Calculated properties

At the PBEsol+DMFT level, alpha-Sr2VO4 (I4/mmm) (+0.75% biaxial strain in the (001) plane) shows a calculated band-gap energy of 0.00 eV. Measurements on Sr2VO4 (I4/mmm) find a band gap of 0.2 eV (film, optical conductivity).